Formula & Symmetry & System & Theory & Remark & Result & observed \\
\hline
Na3CuAgAuC6 & Cm & - & DFT-PBEsol & - & aggregate compressional wave velocity V$_P$ 4.378 km s⁻¹; polycrystalline shear wave velocity 2.396 km s⁻¹; Debye temperature from elastic constants 305.5 K & - \\
Ir$_2$MgAl & P4/mmm & - & PET-OMat-S (machine-learned potential) & - & wavenumber of the lowest-lying optical phonon at the Brillouin zone centre (negative if imaginary) 111.2 cm^-1 & - \\
TaVAu6 & Cmmm & - & SevenNet-0 (machine-learned potential) & - & G$_{VRH}$ 17.56 GPa; Young's modulus (Voigt–Reuss–Hill average) 50.68 GPa; isotropic Poisson ratio (VRH) 0.444; aggregate compressional wave velocity V$_P$ 3.211 km s⁻¹; polycrystalline shear wave velocity 1.023 km s⁻¹; Debye temperature from elastic constants 133.6 K & - \\
PdNi$_2$Al & P4/mmm & -0.5% strain applied along the [001] axis & EAM (force field) & - & wavenumber of the lowest-lying optical phonon at the Brillouin zone centre (negative if imaginary) 125.3 cm^-1 & - \\
TiV5 & C2/m & - & MACE-MPA-0 (machine-learned potential) & - & ΔE$_f$ 0.0 eV atom⁻¹ & - \\
MoSi2-type Au$_2$Al & - & (001)-plane biaxial strain: -1% & EAM (force field) & - & energy difference ΔE with respect to the unstrained lattice 0.569 meV/atom; ⟨σ$_∥$⟩ (tension positive) -0.454 GPa & - \\
Co$_2$Al$_2$Si & P-3m1 & - & DFT (LDA) & - & wavenumber of the lowest-lying optical phonon at the Brillouin zone centre (negative if imaginary) 236.1 cm^-1 & - \\
wurtzite LiF & P6$_3$mc & - & DFT-HSE06 & - & theoretical density 2.156 g/cc; mean nearest-neighbour (NN) spacing 1.864 angstrom; lattice parameter along the a axis 3.092 angstrom; c 4.826 angstrom; average distance from the F site to its 4 nearest neighbors 1.867 angstrom & LiF (NaCl type, Fm-3m): density 2.64 g/cm³ \\
CsMg4PAs2 & P4/mmm & - & DFT-PBEsol & doubtful & static ε$_r$ 14 & - \\
ordered Sc$_2$Hf$_{0.5}$Ti$_{0.5}$In$_3$ & I4/mmm & - & DFT-r2SCAN & doubtful: two programs disagree under PBEsol & electronic density of states near the Fermi level (within about 0.4 eV) 0.580 states/eV per atom; max. atomic spin moment m$_s$ 0.934 Bohr magnetons & - \\
B2NP & Pmc21 & - & PET-OMAD-S (machine-learned potential) & without LO-TO splitting & highest phonon wavenumber at q = 0 (without LO–TO splitting) 912 cm^-1 & - \\
TaFe$_4$Pd & F-43m & - & MACE-MPA-0 (machine-learned potential) & - & wavenumber of the lowest-lying optical phonon at the Brillouin zone centre (negative if imaginary) 122.2 cm^-1 & - \\
Ca$_2$Co$_3$Au & R-3m & - & DFT-HSE06 & - & magnetic moment 0.7 μ_B/atom & - \\
Hf5ZrAuSn & Pmm2 & - & DFT-r2SCAN & - & mean Hf–neighbor distance (14 nearest neighbors) 3.202 angstrom & - \\
L12 TiNi3 & Pm-3m & - & DFT (LDA) & without LO-TO splitting & highest phonon wavenumber at q = 0 (without LO–TO splitting) 288 cm^-1 & - \\
CsH2N & P21/m & - & DFT-PBEsol & - & average distance from the Cs site to its 11 nearest neighbors 3.188 angstrom & - \\
Al4P2AsSb & I-4 & - & DFT-HSE06 & - & maximum zone-centre vibrational frequency of the computational cell 426.3 cm^-1 & - \\
C11b Cr$_2$Al & I4/mmm & (110) biaxial strain, ε$_∥$ = +1.6%, ε$_⊥$ = 0 & DFT-r2SCAN & without LO-TO splitting & highest phonon wavenumber at q = 0 (without LO–TO splitting) 393 cm^-1 & - \\
Ba$_2$SrMgZn$_2$Se$_6$ & C2/m & - & DFT-PBEsol & - & B$_0$ 32 GPa & - \\
alpha-Ti & - & +2% strain applied along the [0001] axis & DFT-r2SCAN & - & calculated VBM–CBM gap 0.0 eV & unstrained Ti (P63/mmc): band gap 0 eV (a metal, no gap) \\
ordered Hg$_{0.2}$Zn$_{0.8}$Te & I-4m2 & at 4 gigapascals & SevenNet-0 (machine-learned potential) & - & wavenumber of the lowest-lying optical phonon at the Brillouin zone centre (negative if imaginary) 21.25 cm^-1 & - \\
Ba$_4$Sr$_2$ZrO$_8$ & I4/mmm & - & DFT (LDA) & doubtful & directional harmonic mean hole mass ⟨1/m$_h$*⟩⁻¹ 0.927 mₑ & - \\
GaBNAs & P-6m2 & - & PET-OMAD-S+D3(BJ) (machine-learned potential) & doubtful: it relaxed to a cell whose proportions differ from the given one's by over 8% & B$_0$ 80 GPa & - \\
Ga3AlPSb3 & Cm & - & PET-OMat-S (machine-learned potential) & - & volume 28 Å³ per atom & - \\
Ni$_5$Al$_3$ & Cmmm & (100) biaxial strain, ε$_∥$ = +2%, ε$_⊥$ = 0 & EAM (force field) & - & energy difference ΔE with respect to the unstrained lattice 11.47 meV/atom; ⟨σ$_∥$⟩ (tension positive) 7.667 GPa & - \\
Au$_3$Co$_2$NiO$_6$ & C2/m & - & PBEsol+SOC & not the ground state & electronic density of states near the Fermi level (within about 0.4 eV) 0.445 states/eV per atom; max. atomic spin moment m$_s$ 0.959 Bohr magnetons; magnitude of the largest atomic orbital magnetic moment 0.078 Bohr magnetons & - \\
zincblende MgSe & - & at 0.5 gigapascals & DFT-PBEsol & - & B$_0$ 50 GPa & MgSe (Fm-3m): bulk modulus 62.8 GPa (powder, energy-dispersive X-ray diffraction under pressure) \\
Na$_5$H$_4$F & R-3m & - & DFT-PBEsol & - & calculated VBM–CBM gap 3.4 eV & - \\
FePd$_2$Al$_3$ & P-3m1 & - & PBEsol+DMFT & not the ground state & largest persistent d-electron local moment in the paramagnet 1.246 Bohr magnetons; highest instantaneous on-site magnetic moment of the d electrons 1.929 Bohr magnetons; quasiparticle mass enhancement 3.016 & - \\
MnCoF$_6$ & R-3 & - & revPBE0 & not the ground state & max. atomic spin moment m$_s$ 2.962 Bohr magnetons & - \\
RbH2SI & Pmma & - & r2SCAN+D3(BJ)-ATM & - & directional harmonic mean hole mass ⟨1/m$_h$*⟩⁻¹ 1.379 mₑ; maximum zone-centre vibrational frequency of the computational cell 2522 cm^-1 & - \\
YScO3 & Imma & at 15 GPa & DFT-HSE06 & - & calculated direct gap E$_g$,dir 5.529 eV & - \\